DFT results

1. MgZr4N5 (space group I4/m): DFT (r2SCAN) E<sub>f</sub> -1.8 eV atom⁻¹
2. Pb<sub>2</sub>P<sub>3</sub>O<sub>10</sub> (space group #8), element: O: r²SCAN, with a core hole average O 1s binding energy (core-hole method) 528.62 eV, site-to-site spread in O 1s binding energy (max − min) 2.27 eV
3. Ti<sub>8</sub>CN<sub>3</sub> (space group #12): DFT (r2SCAN) volume per atom 13 Å³ per atom
4. InPS<sub>4</sub> (space group #82): B3LYP computed E<sub>g</sub>^dir 3.85 eV, computed band gap with SOC 3.72 eV, calculated density 2.77 g/cc, energy relative to competing phases -30 meV/atom [measured: band gap 3.44 eV, density 3.177 g/cm³ (tetragonal, calculated from X-ray cell)]
5. SrIrIn<sub>5</sub> intermetallic (space group #123): DFT (r2SCAN) magnetic moment per atom 0.0 μB per atom
6. zinc beryllium telluride (Zn<sub>3</sub>BeTe<sub>4</sub>) (space group #121), temperature: 300: r²SCAN+rVV10 phonon thermal conductivity κ<sub>ph</sub> in the direction where it is highest, from the Boltzmann equation with r2SCAN at 300 K 16.18 W m-1 K-1, mean κ<sub>lat</sub> at 300 K with no phonon–isotope scattering (r2SCAN phonon BTE) 16.52 W m-1 K-1, 4ph scattering rate Γ<sub>4ph</sub> normalised by the total rate for heat-carrying modes at 300 K (BTE with r2SCAN force constants) 14.0 %, phonon mean-free-path at a normalised accumulated thermal conductivity of 0.5 at 300 K (Peierls–Boltzmann equation, r²SCAN) 342.2 nm, BTE-calculated LTC along the a axis at 300 K using r2SCAN 16.18 W m-1 K-1, phonon thermal conductivity along b at 300 K from r²SCAN Boltzmann transport calculations 16.18 W m-1 K-1
7. strontium gallate (space group #173): Boltzmann equation in r²SCAN mean relative phonon linewidth at 300 K (r2SCAN) 11.4 %
8. Ca2Mn3O8 (space group C2/m): r²SCAN+U (remark: without scattering by spins) κ<sub>L</sub> along a at 300 K (BTE, r2SCAN+U) 13.18 W m-1 K-1, lattice thermal conductivity along the b axis at 300 K (BTE, r2SCAN+U) 18.69 W m-1 K-1, phonon thermal conductivity in the c direction at 300 K from the BTE with r2SCAN+U force constants 21.16 W m-1 K-1, phonon thermal conductivity κ<sub>ph</sub> in the direction where it is highest, from the Boltzmann equation with r2SCAN+U at 300 K 21.18 W m-1 K-1, κ<sub>l</sub>,avg (300 K, isotopically pure, BTE, r²SCAN+U) 17.59 W m-1 K-1
9. ZnAl2Si (space group P4/mmm), (110) surface: r²SCAN+rVV10 E<sub>surf</sub> 0.8 J m-2
10. potassium cadmium tin phosphide (K<sub>2</sub>Cd<sub>3</sub>SnP<sub>4</sub>) (space group #8): HSEsol computed E<sub>g</sub>^dir 0.12 eV, computed band gap with SOC 0.12 eV, calculated density 4.33 g/cc, energy relative to competing phases -7 meV/atom
11. yttrium hafnium nitride (YHfN<sub>2</sub>) (space group #166): DFT (r2SCAN) spin polarization of the current (negative for minority spin) 0.00 %, minimum directional plasma frequency 6.13 eV, maximum directional plasma frequency ω<sub>p</sub>,max 6.83 eV, resistivity–mean free path product 12.1 10⁻¹⁶ Ω m², minimum ρλ over the transport axes 10.7 10⁻¹⁶ Ω m², resistivity–mean free path product along the least favorable axis 12.9 10⁻¹⁶ Ω m²
12. CuPN2 (space group I-42d): DFT (r2SCAN) phonon thermal conductivity κ<sub>ph</sub> in the direction where it is highest, from the Boltzmann equation with r2SCAN at 300 K 17.11 W m-1 K-1
13. tetragonal thallium monosulfide (space group #140): HSE06 with spin-orbit coupling conduction-band-edge spin splitting calculated with HSE06 0.000 meV, energy gap E<sub>g</sub> from the HSE06 hybrid functional with spin–orbit interaction 1.04 eV, VB-edge spin splitting Δ<sub>v</sub> from HSE06 0.000 meV, linear spin-splitting coefficient at the valence band maximum (HSE06) 0.00 eV Å, HSE06 k-linear spin-splitting coefficient at the CBM 0.00 eV Å, direct–fundamental bandgap difference ΔE<sub>g</sub> in HSE06 with SOC 0.21 eV [measured: band gap 0.96 eV (single crystal, thermal gap from intrinsic conductivity normal to the cleavage plane)]
14. SrPrAl3O7 (space group Cmm2): hybrid DFT (HSE06) (remark: 4f levels left out) computed E<sub>g</sub>^dir 6.23 eV
15. tantalum molybdenum beryllium boride (TaMoBeB) (space group #38): phonons alone in r²SCAN, at 300 K r2SCAN electron mean free path at 300 K 20.3 nm
16. Sc3HfN4 (space group Cmmm): DFT (PBEsol) room-temperature resistivity 10 μΩ·cm
17. arsenopyrite-type RuSbS: r²SCAN+rVV10 calculated density 7.70 g/cc, energy relative to competing phases -36 meV/atom, cohesive energy (E<sub>coh</sub>) 4.74 eV atom⁻¹ [measured: density 7.76 g/cm³ (arsenopyrite type, 298 K, X-ray density)]
18. sodium vanadium oxide (Na<sub>3</sub>V<sub>3</sub>O<sub>8</sub>) (space group #147): r²SCAN+U magnetic moment per atom 0.0 μB per atom
19. niobium monosulfide (space group #187): DFT (r2SCAN) shear elastic modulus 106 GPa, E 269 GPa
20. V<sub>5</sub>Ge<sub>2</sub>B(411) surface (space group #140): DFT (r2SCAN) work function φ 4.2 eV
21. Sr2GaGeP (space group P21/m): derived from AMSET without the carriers' screening of phonons (r²SCAN's bands fitted to HSE06's, with spin-orbit coupling), and from the phonons' Boltzmann equation (r²SCAN) maximum p-type thermoelectric figure of merit at 600 K (κ<sub>L</sub> scaled from 300 K) 0.425
22. sodium gold oxide (NaAu<sub>3</sub>O<sub>4</sub>) (space group #223): DFT (r2SCAN) E<sub>f</sub> -0.5 eV atom⁻¹
23. scandium nitride (Sc<sub>5</sub>N<sub>4</sub>) (space group #166): r²SCAN, at 300 K with vibrations equilibrium volume at 300 K (r2SCAN + phonons) 13.06 Å³ per atom
24. La<sub>3</sub>Si<sub>2</sub>O(110) surface (space group #15): DFT (r2SCAN) work function φ 1.9 eV